Relaxed structures from a DFT study of Ir on Ta's site in Ta3N5 (Cmcm)

They can include metastable forms and reference structures, such as a clean host or a free molecule. Learned potentials proposed many of the starting structures, and made any amorphous part.

A periodic cell (IrN100Ta59, charge +5, atomic moments summing to 0.8 μB), relaxed in r2SCAN with forces of up to 0.15 eV/Å left:
160
Lattice="5.8084 -5.1308 10.2984 5.8084 -5.1308 -10.2984 13.553 5.1308 0" pbc="T T T"
Ta 15.485 -1.37 -9.689
N 13.541 -1.952 -9.538
N 5.809 -4.665 -9.053
Ta 9.657 -3.102 -7.71
Ta 13.513 -3.122 -7.73
N 11.582 -2.421 -7.729
N 15.46 -2.45 -7.74
N 13.559 -4.658 -6.384
N 9.7 -4.633 -6.368
N 15.521 0.486 -6.355
N 5.889 -4.645 -6.271
N 21.321 -1.925 -5.954
Ta 19.362 -1.469 -6.043
N 13.521 -1.98 -5.936
N 9.653 -1.943 -5.898
N 17.394 -1.92 -5.946
Ta 9.697 -6.489 -5.767
N 5.758 -2.088 -5.794
Ta 15.442 -1.382 -5.789
Ta 7.753 -1.313 -5.812
Ta 11.603 -1.341 -5.789
Ta 9.765 -3.765 -4.532
Ta 13.565 -3.773 -4.543
Ir 6.018 -3.683 -4.524
Ta 17.431 -3.687 -4.528
Ta 15.252 1.342 -4.5
N 7.772 -3.172 -4.386
N 11.631 -3.158 -4.408
N 15.499 -3.162 -4.406
N 19.358 -2.827 -4.4
N 13.454 1.943 -4.399
N 17.465 0.884 -4.153
N 7.724 -0.475 -3.961
N 9.718 -5.608 -3.929
N 13.556 -5.619 -3.932
N 11.56 -0.473 -3.946
N 15.224 -0.523 -3.938
N 18.242 0.06 -3.831
N 15.57 2.458 -2.726
N 11.611 -7.848 -2.581
Ta 9.68 -7.144 -2.574
Ta 13.548 -7.141 -2.585
N 9.66 -2.666 -2.614
N 13.532 -2.72 -2.587
N 17.391 -2.714 -2.557
N 21.292 -2.684 -2.552
N 5.768 -2.613 -2.64
Ta 11.607 -1.986 -2.581
Ta 15.441 -2.019 -2.576
N 11.604 2.495 -2.586
Ta 13.536 3.151 -2.582
Ta 7.739 -1.925 -2.537
Ta 3.89 -1.82 -2.461
Ta 19.333 -2.109 -2.37
N 11.632 -0.453 -1.25
N 19.375 -0.472 -1.316
N 9.66 -5.603 -1.238
N 13.528 -5.605 -1.228
N 17.369 -5.597 -1.218
N 21.31 -5.592 -1.219
N 15.54 -0.475 -1.247
N 3.874 -0.429 -1.19
N 7.744 -0.443 -1.233
N 9.694 -8.283 -0.76
N 13.547 -8.272 -0.763
N 3.875 -3.131 -0.761
N 7.72 -3.137 -0.795
N 11.586 -3.132 -0.781
N 9.675 1.996 -0.779
N 13.585 1.989 -0.814
N 19.35 -3.195 -0.749
N 15.45 -3.148 -0.747
Ta 11.613 1.398 -0.651
Ta 11.631 -8.863 -0.622
Ta 13.51 -3.751 -0.63
Ta 17.347 -3.77 -0.596
Ta 21.351 -3.761 -0.596
Ta 5.804 -3.736 -0.634
Ta 9.661 -3.743 -0.647
Ta 7.732 1.421 -0.619
Ta 15.518 1.364 -0.634
Ta 9.674 -6.468 0.598
Ta 13.524 -6.466 0.608
Ta 17.414 -6.485 0.63
Ta 15.485 -1.372 0.61
Ta 7.731 -1.344 0.618
Ta 11.608 -1.347 0.594
Ta 13.556 3.758 0.558
N 5.804 -1.981 0.74
N 9.664 -1.947 0.729
N 13.541 -1.945 0.744
Ta 3.868 -1.359 0.676
Ta 19.37 -1.371 0.664
N 11.624 3.171 0.749
N 11.604 -7.108 0.756
N 15.461 -7.095 0.768
N 17.432 -1.959 0.761
N 21.301 -1.968 0.758
N 15.489 3.174 0.763
N 5.821 -4.646 1.177
N 9.677 -4.619 1.202
N 13.504 -4.625 1.22
N 17.395 -4.635 1.237
N 21.314 -4.646 1.241
N 3.857 0.5 1.24
N 7.704 0.498 1.21
N 11.586 0.504 1.196
N 15.505 0.496 1.193
Ta 11.622 -8.285 2.539
Ta 9.686 -3.065 2.523
Ta 13.524 -3.071 2.549
Ta 11.541 1.995 2.543
Ta 15.547 1.999 2.546
N 9.695 -7.545 2.565
N 13.509 -7.539 2.598
Ta 5.84 -3.115 2.565
Ta 17.397 -3.082 2.576
Ta 21.317 -3.134 2.582
N 3.894 -2.439 2.554
N 7.746 -2.401 2.557
N 11.603 -2.378 2.557
N 15.474 -2.399 2.567
N 19.386 -2.405 2.576
N 13.55 2.695 2.551
N 5.846 -4.651 3.898
N 9.679 -4.619 3.872
N 13.492 -4.626 3.9
N 17.382 -4.62 3.915
N 11.608 0.517 3.928
N 15.459 0.527 3.926
Ta 9.655 -6.414 4.385
N 5.812 -1.993 4.377
N 9.68 -2.019 4.411
N 13.531 -1.961 4.382
N 17.412 -1.925 4.381
N 21.35 -2.028 4.489
Ta 7.749 -1.374 4.527
Ta 11.612 -1.331 4.539
Ta 15.46 -1.322 4.531
Ta 19.351 -1.348 4.506
Ta 5.806 -3.751 5.765
Ta 17.326 -3.757 5.757
Ta 9.676 -3.749 5.789
Ta 13.517 -3.731 5.773
Ta 15.472 1.446 5.77
N 3.852 -3.151 5.902
N 7.741 -3.176 5.91
N 11.597 -3.138 5.914
N 15.445 -3.107 5.905
N 9.692 -5.709 6.274
N 19.344 -0.486 6.345
N 11.674 -0.426 6.372
N 15.404 -0.415 6.369
N 9.672 -2.713 7.713
N 13.532 -2.673 7.719
Ta 11.609 -1.976 7.715
Ta 15.468 -1.964 7.714
N 19.382 -0.463 9.057
N 11.605 -3.124 9.537
Ta 9.677 -3.671 9.728

A periodic cell (IrN50Ta29, charge +2), relaxed in r2SCAN with forces of up to 0.17 eV/Å left:
80
Lattice="0 -10.2616 0 0 0 10.2984 -9.6807 -5.1308 0" pbc="T T T"
Ta -7.733 -11.64 0.615
Ta -3.869 -11.63 0.59
Ta -9.666 -6.534 0.596
Ta -5.782 -6.5 0.594
Ta -1.916 -6.505 0.609
N -5.807 -12.242 0.739
N -7.728 -7.113 0.748
N -3.847 -7.108 0.741
N -1.93 -1.98 0.746
N -9.669 -12.262 0.752
N -9.668 -14.939 1.219
N -7.691 -9.784 1.212
N -3.825 -9.783 1.202
N -5.823 -4.654 1.203
N -1.95 -4.651 1.211
N -7.753 -12.67 2.564
Ta -7.671 -8.257 2.555
Ta -3.843 -8.251 2.56
Ta -0.001 -8.26 2.619
N -5.773 -7.593 2.554
N -9.675 -7.529 2.553
N -1.905 -7.541 2.569
Ta -5.835 -3.125 2.563
Ta -2 -3.132 2.557
N -3.889 -2.459 2.56
N -9.678 -14.921 3.95
N -7.781 -9.771 3.909
N -3.877 -9.782 3.901
N -5.804 -4.659 3.903
N -1.881 -4.639 3.909
N -7.713 -7.083 4.35
Ta -9.665 -6.568 4.306
N -9.667 -12.307 4.45
N -5.819 -12.246 4.388
N -3.838 -7.107 4.381
N -1.946 -1.955 4.363
Ta -7.747 -11.629 4.518
Ta -3.879 -11.632 4.51
Ta -5.769 -6.505 4.526
Ta -1.904 -6.494 4.519
Ta -7.738 -8.868 5.743
Ta -3.85 -8.905 5.738
Ta -5.816 -3.772 5.738
Ta -1.926 -3.729 5.75
Ir -9.669 -14.1 5.899
N -7.771 -13.438 5.888
N -5.797 -8.308 5.891
N -1.886 -8.301 5.888
N -9.664 -8.131 5.873
N -3.862 -3.174 5.887
N -7.742 -10.726 6.353
N -3.848 -10.75 6.352
N -5.79 -5.622 6.353
N -1.907 -5.594 6.354
N -9.674 -5.454 6.527
N -9.663 -12.969 7.591
N -5.808 -12.95 7.683
Ta -3.856 -12.281 7.698
Ta -7.695 -12.245 7.709
N -7.726 -7.829 7.714
N -3.842 -7.815 7.679
Ta -5.779 -7.153 7.708
Ta -1.942 -7.114 7.702
N -1.925 -2.701 7.707
Ta -9.654 -7.213 7.81
N -9.668 -5.611 9.029
N -3.855 -10.75 9.055
N -7.759 -10.74 9.062
N -5.806 -5.621 9.056
N -1.907 -5.607 9.064
N -7.757 -13.412 9.498
N -9.666 -8.301 9.528
N -5.771 -8.309 9.51
N -1.895 -8.283 9.492
N -3.881 -3.175 9.509
Ta -9.671 -14.013 9.744
Ta -7.692 -8.905 9.677
Ta -3.836 -8.899 9.667
Ta -5.819 -3.767 9.665
Ta -1.965 -3.768 9.673

A periodic cell (IrN50Ta29, charge +4, atomic moments summing to 1.7 μB), relaxed in r2SCAN with forces of up to 0.14 eV/Å left:
80
Lattice="0 -10.2616 0 0 0 10.2984 -9.6807 -5.1308 0" pbc="T T T"
Ta -7.732 -11.606 0.586
Ta -3.882 -11.632 0.594
Ta -9.619 -6.509 0.606
Ta -5.744 -6.49 0.602
N -5.82 -12.238 0.742
Ta -1.928 -6.496 0.666
N -1.909 -1.968 0.732
N -9.663 -12.248 0.763
N -7.694 -7.1 0.75
N -3.834 -7.108 0.778
N -9.654 -14.918 1.223
N -7.683 -9.765 1.206
N -3.841 -9.783 1.217
N -5.852 -4.651 1.205
N -1.972 -4.632 1.229
Ta -9.654 -13.398 2.546
Ta -7.63 -8.254 2.549
N -9.654 -7.52 2.545
Ta -5.835 -3.126 2.549
Ta -2.007 -3.09 2.53
N -7.762 -12.689 2.593
Ta -3.81 -8.296 2.609
N -5.728 -7.602 2.597
N -1.891 -7.527 2.575
N -3.888 -2.436 2.55
N -7.769 -9.737 3.922
N -5.718 -4.654 3.901
N -1.884 -4.584 3.89
N -3.726 -9.791 3.957
N -0.047 -9.755 4.041
N -7.69 -7.035 4.346
Ta -9.644 -6.591 4.27
N -5.809 -12.244 4.363
Ta -1.91 -6.375 4.425
N -1.943 -1.983 4.377
N -9.678 -12.223 4.452
Ta -7.691 -11.602 4.52
Ta -3.882 -11.644 4.52
N -3.77 -7.174 4.501
Ta -5.74 -6.474 4.505
Ir -0.073 -8.676 5.69
Ta -4.034 -8.924 5.828
Ta -7.798 -8.844 5.753
Ta -5.824 -3.77 5.764
Ta -1.936 -3.685 5.797
N -7.728 -13.352 5.879
N -5.845 -8.362 5.901
N -9.672 -7.987 5.88
N -3.853 -3.187 5.897
N -5.833 -5.634 6.345
N -1.881 -5.637 6.298
N -4.135 -10.809 6.36
N -7.825 -10.683 6.364
N -1.707 -9.68 6.414
N -0.864 -10.488 6.655
N -3.746 -7.814 7.565
N -0.04 -7.753 7.608
N -5.812 -12.986 7.703
Ta -3.91 -12.289 7.706
Ta -7.738 -12.248 7.666
N -7.717 -7.769 7.727
Ta -5.773 -7.115 7.736
N -1.94 -2.756 7.733
Ta -1.889 -6.955 7.813
Ta -9.672 -7.179 7.869
N -9.606 -5.59 9.036
N -7.714 -10.724 9.057
N -3.791 -10.749 9.06
N -5.739 -5.614 9.064
N -1.892 -5.57 9.106
N -7.764 -13.396 9.477
N -9.649 -8.28 9.518
N -5.726 -8.297 9.486
N -1.9 -8.257 9.537
N -3.889 -3.16 9.548
Ta -9.664 -13.984 9.7
Ta -7.655 -8.887 9.655
Ta -3.801 -8.909 9.694
Ta -5.832 -3.745 9.666
Ta -1.979 -3.699 9.712

A periodic cell (IrN50Ta29, charge +3, atomic moments summing to 0.8 μB), relaxed in r2SCAN with forces of up to 0.17 eV/Å left:
80
Lattice="0 -10.2616 0 0 0 10.2984 -9.6807 -5.1308 0" pbc="T T T"
Ta -7.733 -11.639 0.631
Ta -3.878 -11.635 0.613
Ta -9.672 -6.537 0.618
Ta -5.785 -6.502 0.614
Ta -1.93 -6.505 0.634
N -9.675 -12.262 0.776
N -5.814 -12.246 0.766
N -7.734 -7.118 0.772
N -3.854 -7.112 0.769
N -1.935 -1.985 0.768
N -7.698 -9.786 1.232
N -3.831 -9.787 1.224
N -5.832 -4.657 1.224
N -1.953 -4.654 1.231
N -9.673 -14.941 1.251
N -7.762 -12.679 2.592
Ta -7.67 -8.264 2.569
Ta -3.847 -8.263 2.585
Ta -0.003 -8.246 2.608
N -5.775 -7.595 2.585
N -9.679 -7.531 2.58
N -1.911 -7.544 2.593
Ta -5.836 -3.134 2.583
Ta -2.009 -3.136 2.572
N -3.897 -2.464 2.585
N -7.785 -9.775 3.932
N -3.877 -9.793 3.928
N -5.803 -4.663 3.927
N -1.888 -4.642 3.931
N -9.674 -14.913 4.017
Ta -9.669 -6.599 4.342
N -5.832 -12.255 4.42
N -7.721 -7.097 4.381
N -3.838 -7.125 4.422
N -1.949 -1.962 4.385
N -9.675 -12.316 4.468
Ta -7.753 -11.623 4.53
Ta -3.89 -11.639 4.534
Ta -5.771 -6.508 4.538
Ta -1.911 -6.488 4.529
Ta -7.744 -8.874 5.774
Ta -3.876 -8.916 5.773
Ta -5.802 -3.785 5.772
Ta -1.932 -3.739 5.782
Ir -9.677 -14.093 5.88
N -7.802 -13.47 5.912
N -5.803 -8.325 5.918
N -1.864 -8.337 5.909
N -9.673 -8.131 5.892
N -3.869 -3.194 5.911
N -3.863 -10.763 6.374
N -7.766 -10.738 6.371
N -5.803 -5.635 6.374
N -1.897 -5.606 6.371
N -9.678 -5.451 6.562
N -9.669 -12.977 7.627
N -5.823 -12.958 7.695
Ta -3.866 -12.286 7.729
Ta -7.71 -12.241 7.738
N -7.732 -7.835 7.733
N -3.837 -7.824 7.688
Ta -5.779 -7.156 7.732
Ta -1.935 -7.107 7.736
N -1.932 -2.71 7.73
Ta -9.658 -7.21 7.828
N -9.676 -5.607 9.049
N -3.861 -10.754 9.078
N -7.752 -10.743 9.083
N -5.806 -5.625 9.078
N -1.925 -5.612 9.085
N -7.763 -13.412 9.524
N -5.774 -8.309 9.529
N -1.902 -8.281 9.52
N -3.89 -3.175 9.532
N -9.672 -8.297 9.552
Ta -7.696 -8.9 9.696
Ta -3.84 -8.903 9.69
Ta -5.826 -3.771 9.685
Ta -1.971 -3.764 9.694
Ta -9.677 -14.009 9.757

A periodic cell (IrN50Ta29, charge +6), relaxed in HSE06 with forces of up to 1.02 eV/Å left:
80
Lattice="0 -10.2616 0 0 0 10.2984 -9.6807 -5.1308 0" pbc="T T T"
Ta -7.731 -11.624 0.629
Ta -3.897 -11.62 0.604
Ta -9.647 -6.504 0.62
Ta -5.749 -6.483 0.606
N -7.707 -7.115 0.749
Ta -1.935 -6.507 0.665
N -1.928 -1.979 0.746
N -9.668 -12.267 0.759
N -5.823 -12.245 0.767
N -3.84 -7.117 0.773
N -9.657 -14.928 1.219
N -7.664 -9.771 1.208
N -3.828 -9.775 1.208
N -5.848 -4.645 1.202
N -2.01 -4.636 1.218
Ta -9.662 -13.4 2.513
Ta -7.63 -8.254 2.53
N -9.661 -7.538 2.54
Ta -2.022 -3.108 2.524
N -7.777 -12.677 2.589
Ta -3.82 -8.289 2.593
N -5.735 -7.592 2.593
N -1.893 -7.523 2.566
Ta -5.834 -3.134 2.561
N -3.903 -2.447 2.569
N -3.81 -9.787 3.946
N -7.776 -9.748 3.915
N -5.722 -4.661 3.919
N -1.856 -4.604 3.899
N -9.625 -14.904 4.09
Ta -9.654 -6.639 4.27
N -5.839 -12.256 4.406
N -7.701 -7.096 4.355
Ta -1.915 -6.394 4.419
N -1.946 -1.992 4.375
Ta -7.716 -11.556 4.472
Ta -3.885 -11.629 4.51
N -0.022 -7.257 4.495
N -3.771 -7.177 4.495
Ta -5.754 -6.493 4.502
Ir -9.371 -13.965 5.736
Ta -4.082 -8.911 5.81
Ta -7.81 -8.843 5.783
Ta -5.646 -3.796 5.767
Ta -1.888 -3.712 5.792
N -7.694 -13.504 5.89
N -5.88 -8.338 5.906
N -9.674 -7.979 5.902
N -3.803 -3.193 5.902
N -1.808 -9.404 6.198
N -4.063 -10.793 6.349
N -7.849 -10.732 6.316
N -1.858 -5.667 6.282
N -5.763 -5.641 6.34
N -1.046 -10.224 6.484
N -3.761 -7.795 7.565
N -0.006 -7.769 7.617
N -5.84 -12.954 7.657
Ta -3.897 -12.25 7.735
N -7.718 -7.8 7.739
Ta -5.77 -7.106 7.744
N -1.946 -2.713 7.73
Ta -7.735 -12.144 7.772
Ta -1.893 -6.942 7.827
Ta -9.679 -7.218 7.929
N -9.649 -5.606 9.019
N -7.707 -10.712 9.084
N -3.828 -10.741 9.077
N -5.774 -5.61 9.076
N -1.902 -5.565 9.108
N -7.762 -13.378 9.505
N -9.662 -8.302 9.534
N -5.726 -8.282 9.497
N -1.897 -8.24 9.529
N -3.91 -3.146 9.53
Ta -9.665 -13.983 9.666
Ta -7.638 -8.854 9.688
Ta -3.802 -8.893 9.697
Ta -5.841 -3.748 9.676
Ta -2.008 -3.7 9.726

A periodic cell (IrN50Ta29, charge +4, net moment 2 μB), relaxed in HSE06 with forces of up to 0.76 eV/Å left:
80
Lattice="0 -10.2616 0 0 0 10.2984 -9.6807 -5.1308 0" pbc="T T T"
Ta -7.736 -11.626 0.607
Ta -3.886 -11.628 0.597
Ta -9.628 -6.49 0.613
Ta -5.75 -6.486 0.604
Ta -1.928 -6.514 0.673
N -1.914 -1.977 0.74
N -9.665 -12.261 0.765
N -5.816 -12.249 0.757
N -7.701 -7.11 0.75
N -3.841 -7.119 0.778
N -9.66 -14.921 1.212
N -7.674 -9.772 1.201
N -3.837 -9.784 1.209
N -5.841 -4.651 1.204
N -1.995 -4.637 1.222
Ta -7.631 -8.262 2.54
N -9.653 -7.524 2.536
Ta -2.008 -3.094 2.528
Ta -9.652 -13.405 2.58
N -7.762 -12.684 2.583
Ta -3.816 -8.293 2.607
N -5.734 -7.603 2.589
N -1.899 -7.538 2.563
Ta -5.834 -3.127 2.561
N -3.891 -2.446 2.557
N -7.778 -9.75 3.927
N -5.717 -4.665 3.914
N -1.853 -4.587 3.894
N -9.591 -14.917 4.033
N -3.789 -9.8 3.953
N -7.687 -7.084 4.343
Ta -9.632 -6.595 4.258
N -5.828 -12.255 4.375
N -0.022 -7.156 4.439
Ta -1.89 -6.374 4.415
N -1.942 -1.994 4.372
Ta -7.739 -11.592 4.513
Ta -3.894 -11.65 4.519
N -3.767 -7.188 4.489
Ta -5.741 -6.493 4.509
Ir -9.494 -13.98 5.783
Ta -4.061 -8.925 5.813
Ta -7.809 -8.839 5.761
Ta -5.755 -3.781 5.757
Ta -1.914 -3.683 5.789
N -7.699 -13.402 5.89
N -5.87 -8.344 5.911
N -9.672 -7.965 5.905
N -3.834 -3.183 5.9
N -1.806 -9.464 6.205
N -7.832 -10.701 6.346
N -1.877 -5.655 6.283
N -5.799 -5.638 6.337
N -4.107 -10.804 6.354
N -1.027 -10.276 6.545
N -3.755 -7.805 7.565
N -5.817 -12.974 7.695
Ta -3.909 -12.274 7.716
Ta -7.746 -12.211 7.716
N -7.719 -7.778 7.741
N -0.02 -7.752 7.658
Ta -5.774 -7.114 7.739
N -1.945 -2.737 7.733
Ta -1.879 -6.94 7.825
Ta 0 -2.061 7.905
N -9.641 -5.593 9.024
N -7.712 -10.723 9.071
N -3.814 -10.747 9.073
N -5.758 -5.614 9.072
N -1.883 -5.568 9.113
N -7.754 -13.385 9.502
N -9.656 -8.292 9.516
N -5.729 -8.289 9.49
N -1.907 -8.241 9.542
N -3.894 -3.153 9.541
Ta -9.668 -13.97 9.69
Ta -7.65 -8.879 9.667
Ta -3.805 -8.901 9.699
Ta -5.831 -3.749 9.674
Ta -1.991 -3.7 9.726

A periodic cell (IrN50Ta29, charge +3, net moment 1 μB), relaxed in HSE06 with forces of up to 0.61 eV/Å left:
80
Lattice="0 -10.2616 0 0 0 10.2984 -9.6807 -5.1308 0" pbc="T T T"
Ta -7.733 -11.617 0.586
Ta -3.878 -11.631 0.591
Ta -9.618 -6.485 0.604
Ta -5.751 -6.488 0.597
N -5.812 -12.247 0.747
Ta -1.93 -6.509 0.667
N -1.905 -1.975 0.737
N -9.665 -12.248 0.764
N -7.697 -7.103 0.756
N -3.843 -7.118 0.781
N -9.648 -14.913 1.209
N -7.681 -9.767 1.198
N -3.841 -9.785 1.21
N -5.835 -4.652 1.2
N -1.992 -4.635 1.219
N -9.652 -7.52 2.543
Ta -2.005 -3.096 2.528
N -3.883 -2.445 2.547
Ta -9.65 -13.383 2.581
N -7.748 -12.696 2.574
Ta -7.624 -8.262 2.551
Ta -3.812 -8.296 2.619
N -5.73 -7.608 2.595
N -1.904 -7.532 2.561
Ta -5.83 -3.128 2.556
N -7.739 -9.741 3.937
N -5.724 -4.663 3.911
N -1.866 -4.593 3.891
N -3.759 -9.8 3.964
N -0.026 -9.769 4.013
N -7.688 -7.049 4.341
Ta -9.639 -6.591 4.26
N -5.812 -12.261 4.359
N -9.674 -12.213 4.384
Ta -1.872 -6.383 4.419
N -1.943 -1.999 4.373
Ta -3.892 -11.652 4.525
Ta -7.732 -11.618 4.534
N -3.765 -7.191 4.493
Ta -5.734 -6.481 4.515
Ta -7.8 -8.846 5.748
Ir -0.009 -8.794 5.713
Ta -4.033 -8.924 5.831
Ta -5.827 -3.759 5.762
Ta -1.933 -3.683 5.791
N -7.722 -13.351 5.885
N -5.847 -8.36 5.913
N -9.672 -7.982 5.89
N -3.85 -3.181 5.902
N -5.829 -5.633 6.336
N -1.886 -5.645 6.285
N -4.125 -10.811 6.354
N -7.828 -10.684 6.363
N -1.73 -9.615 6.397
N -0.877 -10.412 6.643
N -3.753 -7.805 7.568
N -5.813 -12.984 7.704
Ta -7.769 -12.25 7.663
Ta -3.916 -12.287 7.704
N -7.721 -7.757 7.731
N -0.04 -7.745 7.661
Ta -5.779 -7.11 7.736
N -1.942 -2.754 7.73
Ta -1.875 -6.946 7.814
Ta -0.001 -2.034 7.87
N -9.624 -5.586 9.037
N -7.72 -10.722 9.067
N -3.809 -10.745 9.07
N -5.749 -5.611 9.07
N -1.871 -5.568 9.111
N -7.755 -13.385 9.493
N -9.654 -8.275 9.504
N -5.732 -8.288 9.486
N -1.911 -8.24 9.549
N -3.886 -3.153 9.542
Ta -9.665 -13.967 9.697
Ta -7.662 -8.886 9.656
Ta -3.806 -8.903 9.7
Ta -5.828 -3.74 9.671
Ta -1.976 -3.696 9.716

A periodic cell (IrN50Ta29, charge +2), relaxed in HSE06 with forces of up to 0.29 eV/Å left:
80
Lattice="0 -10.2616 0 0 0 10.2984 -9.6807 -5.1308 0" pbc="T T T"
Ta -7.739 -11.624 0.594
Ta -3.873 -11.636 0.592
Ta -9.614 -6.479 0.604
Ta -5.749 -6.497 0.597
N -5.809 -12.25 0.748
Ta -1.918 -6.518 0.671
N -1.9 -1.978 0.736
N -9.663 -12.248 0.763
N -7.695 -7.104 0.755
N -3.841 -7.126 0.786
N -9.652 -14.911 1.206
N -7.699 -9.767 1.2
N -3.838 -9.792 1.214
N -5.827 -4.662 1.198
N -1.974 -4.64 1.221
N -9.649 -7.504 2.543
Ta -5.835 -3.131 2.55
Ta -1.995 -3.097 2.532
N -3.874 -2.453 2.535
Ta -9.661 -13.423 2.639
N -7.749 -12.713 2.578
Ta -7.629 -8.262 2.561
Ta -3.815 -8.298 2.625
N -5.736 -7.612 2.594
N -1.906 -7.55 2.571
N -7.713 -9.743 3.943
N -5.723 -4.669 3.907
N -1.859 -4.595 3.896
N -3.765 -9.812 3.958
N -0.025 -9.769 4
N -5.8 -12.27 4.338
N -7.689 -7.053 4.346
Ta -9.644 -6.554 4.254
N -9.674 -12.13 4.362
Ta -1.877 -6.387 4.445
N -1.943 -2.002 4.363
Ta -3.896 -11.665 4.521
N -3.779 -7.198 4.488
Ta -5.741 -6.48 4.525
Ta -7.732 -11.635 4.558
Ta -7.79 -8.839 5.741
Ir -0.117 -8.669 5.742
Ta -4.013 -8.94 5.828
Ta -5.825 -3.756 5.754
Ta -1.927 -3.67 5.777
N -7.69 -13.339 5.877
N -5.838 -8.365 5.923
N -9.667 -7.966 5.89
N -3.843 -3.177 5.898
N -4.155 -10.822 6.35
N -1.757 -9.636 6.262
N -5.818 -5.637 6.343
N -1.908 -5.623 6.302
N -7.84 -10.679 6.372
N -0.908 -10.392 6.619
N -3.742 -7.831 7.573
N -5.8 -13.002 7.712
Ta -7.763 -12.259 7.651
Ta -3.915 -12.291 7.7
N -7.722 -7.741 7.734
N -0.032 -7.719 7.7
Ta -5.78 -7.122 7.732
N -1.939 -2.751 7.733
Ta -1.865 -6.954 7.809
Ta -0.011 -2.016 7.865
N -9.612 -5.579 9.041
N -3.807 -10.754 9.065
N -7.702 -10.727 9.069
N -5.743 -5.617 9.07
N -1.875 -5.574 9.113
N -7.747 -13.387 9.496
N -9.651 -8.27 9.499
N -5.731 -8.295 9.486
N -3.878 -3.157 9.547
N -1.915 -8.249 9.555
Ta -9.663 -13.957 9.709
Ta -7.666 -8.894 9.658
Ta -3.806 -8.914 9.705
Ta -5.823 -3.744 9.669
Ta -1.966 -3.706 9.713

A periodic cell (IrN50Ta29, charge +1, net moment 1 μB), relaxed in HSE06 with forces of up to 0.13 eV/Å left:
80
Lattice="0 -10.2616 0 0 0 10.2984 -9.6807 -5.1308 0" pbc="T T T"
Ta -7.74 -11.647 0.632
Ta -3.869 -11.637 0.615
Ta -9.673 -6.506 0.627
Ta -5.795 -6.504 0.619
Ta -1.924 -6.511 0.63
N -9.677 -12.258 0.77
N -5.806 -12.249 0.77
N -7.742 -7.118 0.774
N -3.864 -7.115 0.77
N -1.93 -1.987 0.773
N -9.679 -14.926 1.235
N -7.715 -9.784 1.228
N -3.849 -9.787 1.22
N -5.82 -4.656 1.222
N -1.95 -4.651 1.228
N -7.749 -12.68 2.579
Ta -7.706 -8.258 2.583
Ta -3.861 -8.256 2.584
Ta -0.008 -8.264 2.615
N -5.791 -7.588 2.58
N -1.923 -7.551 2.581
N -9.678 -7.538 2.595
Ta -5.832 -3.126 2.587
Ta -1.981 -3.13 2.586
N -3.883 -2.453 2.586
N -7.77 -9.772 3.943
N -3.877 -9.786 3.934
N -5.808 -4.66 3.935
N -1.909 -4.64 3.943
N -9.679 -14.915 3.958
N -9.675 -12.273 4.426
N -5.82 -12.253 4.402
N -7.727 -7.096 4.384
N -3.851 -7.119 4.398
Ta -9.67 -6.541 4.392
N -1.945 -1.967 4.392
Ta -7.759 -11.635 4.546
Ta -3.88 -11.635 4.54
Ta -1.906 -6.503 4.545
Ta -5.781 -6.508 4.552
Ta -7.747 -8.874 5.77
Ta -3.851 -8.898 5.765
Ta -5.829 -3.766 5.761
Ta -1.932 -3.737 5.775
Ir -9.677 -14.079 5.859
N -7.789 -13.422 5.905
N -5.797 -8.3 5.922
N -1.877 -8.289 5.9
N -9.673 -8.174 5.921
N -3.873 -3.164 5.921
N -7.74 -10.732 6.372
N -3.857 -10.746 6.372
N -5.8 -5.617 6.37
N -1.921 -5.601 6.371
N -9.669 -5.478 6.417
N -9.671 -12.994 7.692
N -5.822 -12.955 7.709
Ta -7.73 -12.262 7.731
Ta -3.867 -12.28 7.722
N -7.733 -7.809 7.736
N -3.843 -7.821 7.703
Ta -5.779 -7.15 7.73
Ta -1.915 -7.13 7.728
N -1.933 -2.683 7.734
Ta -9.66 -7.195 7.83
N -7.756 -10.741 9.09
N -3.866 -10.749 9.088
N -9.67 -5.619 9.077
N -5.802 -5.62 9.087
N -1.913 -5.611 9.089
N -7.747 -13.407 9.54
N -9.673 -8.298 9.536
N -5.786 -8.296 9.53
N -1.919 -8.277 9.536
N -3.88 -3.165 9.53
Ta -9.677 -14.016 9.71
Ta -7.712 -8.903 9.704
Ta -3.852 -8.897 9.693
Ta -5.818 -3.766 9.692
Ta -1.961 -3.771 9.701
